Simulation summary

formula, symmetry, measured, theory, result
alpha-CdCrO₄, -, volume = 14.29 Å³/atom (diffraction), r2SCAN+rVV10, volume 14.0 Å³ per atom
hexagonal RaPdHg, P6₃/mmc, -, r²SCAN, density 9.59 g/cm³; energy above competing phases -38 meV/atom; cohesive energy 2.57 eV/atom; states at Fermi level 0.32 per eV per atom